Simulation summary

- C13H14CoN2O8S2 (P-1): r2SCAN+rVV10 closest H–O contact distance 0.98 Å, closest H–C contact distance 1.08 Å, closest N–C contact distance 1.33 Å, closest C–C contact distance 1.36 Å, closest O–S contact distance 1.45 Å, closest Co–O contact distance 2.07 Å
- KSr2PuO6 (P21/c): r2SCAN+U potassium 3p occupation number per atom 6.0, occupied K 3p band center relative to the valence band maximum -11.58 eV, plutonium 6d occupation number per atom 1.7, occupied Pu 6d band center relative to the valence band maximum -2.97 eV, plutonium 5f occupation number per atom 4.7, occupied Pu 5f band center relative to the valence band maximum -1.70 eV
- CaGaAs (Pnma): r²SCAN volume 23.4 A^3/atom
- V4FeRh4 (I4/mmm): r²SCAN magnetic moment per atom 0.08 μB/atom
- YNb(PO4)2(SO4) (Cc): r²SCAN hole eff. mass (2° from c) 2.0 mₑ, m_h* (2° from a*) 20 mₑ, hole effective mass along the b axis 21 mₑ
- Y2GeO4(CO3) (P-1): r²SCAN pressure coefficient of the band gap dE_g/dP 47.4 meV/GPa, calculated band-gap deformation potential dE_g/d ln V -6.15 eV, calculated rate of change of the minimum vertical gap with the natural logarithm of volume -6.15 eV, bulk modulus 130 GPa
- BaU2S5 (P21/c): r2SCAN shifted to the HSE06 gap refractive index at 8° from [001] at a wavelength of 589 nm 2.89, real part of the refractive index for E ∥ b at 589 nm 3.07, index of refraction at 589 nm approximately perpendicular to the bc-plane 3.14
- LaInSn2Br8 (P2/m): r2SCAN+rVV10 shifted to the HSE06 gap calculated absorption onset relative to the band gap 0.41 eV, lowest photon energy with direct absorption coefficient α_dir ≥ 10 μm⁻¹ 3.44 eV, optical absorption coefficient for vertical transitions at a wavelength of 589 nm 0.00 per μm, ideal PCE at 0.5 μm absorber thickness (direct transitions only) 5.3 %
- SrYCu2O5 (P4/mmm): r²SCAN volume 11.9 A^3/atom
- K2LiMn(CO3)(PO4) (P21/m): r2SCAN+U C-site V_zz 2.98 ×10²¹ V/m², η of the EFG at C 0.09, P-site V_zz -1.10 ×10²¹ V/m², η of the EFG at P 0.68
- magnesium orthogermanate (Fddd): r2SCAN shifted to the HSE06 gap refractive index in the long-wavelength limit 1.73, electronic dielectric constant 2.98, index of refraction at 589 nm 1.75, long-wavelength Δn 0.071, Δn(589 nm) 0.075, V_d 49; vs observed: Mg2GeO4 (Fd-3m): refractive index = 1.769 (powder, at 589 nm, grain immersion in white light)
- Zr2CoNi (P-1): r²SCAN bulk modulus 147 GPa
- Y8CuGe5 (I-4): r²SCAN DOS at E_F 0.43 per eV per atom
- Fe2Pt (Immm): r²SCAN mean Bader charge on iron atoms 0.48 e, mean Bader charge on platinum atoms -0.96 e
- La6Sb2As3Te (C2/m): r2SCAN+rVV10 Sb-site V_zz 0.65 ×10²¹ V/m², η of the EFG at Sb 0.22, Sb NQCC (absolute value) 8.50 MHz, highest ν_NQR(Sb) 2.52 MHz, Te-site V_zz -2.29 ×10²¹ V/m², η of the EFG at Te 0.46
- Sr2YbAsCl3 (P4/mmm): r2SCAN+rVV10 As NQCC (absolute value) 23.6 MHz, highest ν_NQR(As) 11.8 MHz
- Y5Zr (Cmmm): r²SCAN volume 31.2 A^3/atom
- Ti5Ga11 (P4mm): r²SCAN closest Ti–Ga contact distance 2.70 Å, closest Ga–Ga contact distance 2.73 Å
- Y2Ir12P7 (P-3): r²SCAN elastic constant C15 -7.4 GPa
- MgCoRuP2 (I-4m2): r²SCAN closest P–P contact distance 2.22 Å, closest Co–P contact distance 2.27 Å, closest Ru–P contact distance 2.27 Å, closest Mg–P contact distance 2.95 Å
- AgGaSn2 (P4/mmm): r²SCAN tin 5s occupation number per atom 1.6, occupied Sn 5s band centre relative to E_F -6.73 eV, tin 5p occupation number per atom 2.5, occupied Sn 5p band centre relative to E_F -3.52 eV
- Hf4CuInC2 (P-6m2): r²SCAN average QTAIM atomic volume of Hf 13.8 Å³, average QTAIM atomic volume of Cu 21.0 Å³, average QTAIM atomic volume of In 27.3 Å³, average QTAIM atomic volume of C 14.0 Å³
- Sc4MgSb5 (Immm): r2SCAN+rVV10 Sc-3d N(E_F) per eV per Sc atom 0.20, Sb-5s N(E_F) per eV per Sb atom 0.007, Sb-5p N(E_F) per eV per Sb atom 0.36
- ZrNiPdSn (F-43m): r²SCAN Re(ε) at 633 nm 8.0, absorptive part ε_2 of the complex permittivity for 633 nm light 16
- Np2Sb (P63/mmc): r²SCAN intraband plasma frequency 2.40 eV, root-mean-square Fermi velocity 1.80 ×10⁵ m/s, ρ_0λ product 16.0 ×10⁻¹⁶ Ω m², min. plasma freq. 1.90 eV, plasma frequency along the direction where it is highest 2.62 eV, product of resistivity and electron mean free path along the most favourable axis 13.1 ×10⁻¹⁶ Ω m²
- Sr3NiC4 (C2/m): r²SCAN reflectance at a wavelength of 450 nm 29 %, reflectance at a wavelength of 550 nm 24 %, reflectance at a wavelength of 633 nm 31 %, reflectance at a wavelength of 650 nm 32 %
- ScInS2 (P63/mmc): GW (G₀W₀@r2SCAN) calculated E_gap 1.24 eV
- Sr2RuAuN (P4/mmm): r²SCAN calculated E_gap 0.00 eV
- Sc6MgAl2 (P42/mnm): r²SCAN μ_0M_s 0.16 T, spin polarisation P(E_F) 20 %
- KVO2F2 (P21/m): r²SCAN conduction-band effective mass 2.50 mₑ
- Ti2NbV (F-43m): r²SCAN μ_0M_s 0.043 T, spin polarisation P(E_F) 54 %
- Y2Co2Cu (Immm): r²SCAN E_form -0.11 eV per atom